Computed values

cubic FeNi₂O₄ (Fd3̄m, no. 227) by GGA-PBE (remark: doubtful) → computed bandgap 0.00 eV
(112̄0)-oriented trigonal Cd₂PI surface (P3m1, no. 156), 8.7 Å film by GGA-PBEsol → EA 3.94 eV
PtNi3 (C2/m), (100) surface, 4.2 Å film by GGA-PBEsol → net spin moment 0.67 μB per atom
orthorhombic ordered PbZr₀.₅Ti₀.₅O₃ (Amm2, no. 38) by GGA-PBE → Debye characteristic temperature from elastic data 247.5 K
(100)-oriented orthorhombic ordered Ga₀.₅Al₀.₅N surface (Pmn2₁, no. 31), 4.8 Å film by revPBE+D3(BJ) → EA 3.70 eV
(112̄0)-oriented WC-type MoN surface, 8.6 Å film by GGA-PBEsol → DOS near E_F (about ±0.2 eV) 0.600 states/eV per atom
(0001)-oriented hexagonal-diamond Ge surface (P6₃/mmc, no. 194), 16.7 Å film, hydrogen-capped by HSE → ionization energy 4.58 eV
(0001)-oriented rhombohedral ordered Si₀.₅Ge₀.₅ surface (R3̄m, no. 166), 19.4 Å film, hydrogen-capped by DFT-LDA → ionization energy 4.67 eV
TiSi3C4 (P3m1), (11-20) surface, 6.3 Å film by GGA-PBEsol → E_surf 2.44 J/m²
CaF₂, (010)-oriented slab, about 8 Å thick by PBE0@PBE → ionization energy 10.18 eV
CaSi2, (11-20) film, about 12 Å thick by GGA-PBE → work function φ 3.86 eV
tetragonal SrSnP (P4/nmm, no. 129) by r²SCAN → a-axis lattice constant 4.381 angstrom, c-axis lattice parameter 8.984 angstrom; vs experiment: a = 4.345, c = 8.942 Å (NbCrN type)
trigonal Ga₃As₂Sb (P3m1, no. 156) by MACE-MPA-0 (machine-learned potential) → average volume per atom 25.7 A^3/atom
Ag2PdSn (P21/m) by SevenNet-l3i5 (machine-learned potential) (remark: without LO-TO splitting) → highest phonon wavenumber at q = 0 (without LO–TO splitting) 151 1/cm
BiSbO2Br2 (Imma) by PBE+D3(BJ) → avg. distance from Sb to its 4 NNs 2.209 angstrom
tetragonal ordered AlSb₀.₅As₀.₂₅P₀.₂₅ (P4̄2m, no. 111) by GGA-PBEsol (remark: doubtful) → static relative permittivity 12.7
(112̄0)-oriented rhombohedral ordered Mg₀.₅Zn₀.₅Te surface (R3m, no. 160), 4.4 Å film by GGA-PBE (remark: doubtful: it includes the strain energy of another functional's geometry) → E_surf 0.27 J/m²
GeSi2 (P3m1), neutral Li interstitial, 24-atom cell, Ge-rich by MACE-MPA-0 (machine-learned potential) → formation enthalpy 0.15 eV
KNa (Pm-3m) by GGA-PBEsol → average volume per atom 51.9 A^3/atom
Sc3B5As8 (Pm) by PBE+rVV10L → DOS near E_F (about ±0.4 eV) 0.273 states/eV per atom
orthorhombic PdS₂, two-dimensional crystal, 1 layer by DFT-LDA → ionization energy 5.83 eV
tetragonal ordered Si₁.₅Ge₀.₅C (I4̄m2, no. 119) by r²SCAN → DOS near E_F (about ±0.4 eV) 0.183 states/eV per atom
monoclinic Ga₄Al₂As₅N (Pm, no. 6) by GGA-PBEsol → avg. distance from N to its 4 NNs 2.070 angstrom, avg. distance from As to its 4 NNs 2.431 angstrom
monoclinic Sn₂Sb₂SeTe₄ (Cm, no. 8) by GGA-PBEsol → average volume per atom 31.5 A^3/atom
(110)-oriented rock-salt SrTe surface, 9.5 Å film by WC → EA 1.92 eV; vs experiment: SrTe (Fm-3m): electron affinity 2.4 eV (temperature dependence of conductivity and thermionic emission)
monoclinic ordered Sc₀.₆Al₀.₂In₀.₂N (P2/m, no. 10) by PET-MAD-S 1.6 (machine-learned potential) → formation energy per atom -1.55 eV per atom
příbramite (CuSbSe₂), (010) surface, 8.1 Å film by GGA-PBE → EA 4.51 eV; vs experiment: CuSbSe2 (Pnma): electron affinity 3.84 eV (hydrazine solution-processed film, from valence band edge plus gap)
monoclinic Ta₃Mo₂C₅ (C2/m, no. 12), zirconium incorporated on the tantalum sublattice (ZrTa) (site 1 of 2), 1 in 9 by DFT-LDA (remark: doubtful: it includes the strain energy of another functional's geometry) → energy of substitution -0.72 eV
tetragonal Ta₂W₂Mo (I4mm, no. 107), niobium incorporated on the tantalum sublattice (NbTa) (next to 4 Mo, 5 Ta and 5 W), under +3% of biaxial strain in the (001) plane, 25% Nb by GGA-PBE → a-axis lattice constant 3.319 angstrom, c-axis lattice parameter 15.78 angstrom, average distance from the impurity site to the 14 nearest atoms 3.018 angstrom, relative change in mean atomic volume -0.058 %
(112̄0)-oriented rhombohedral HfTa surface (R3̄m, no. 166), 6.1 Å film by GGA-PBEsol → E_surf 2.04 J/m²
cubic Ba₂ZrNbO₆ (Fm3̄m, no. 225), neutral oxygen monovacancy (VO), 30-atom cell, from the pure elements by MACE-MPA-0 (machine-learned potential) → formation enthalpy 6.21 eV
orthorhombic Ru₃Os (Imm2, no. 44) by PW91 (remark: doubtful: it includes the strain energy of another functional's geometry) → enthalpy of mixing ΔH_mix with respect to pure P63/mmc osmium and P63/mmc ruthenium -5.639 meV atom⁻¹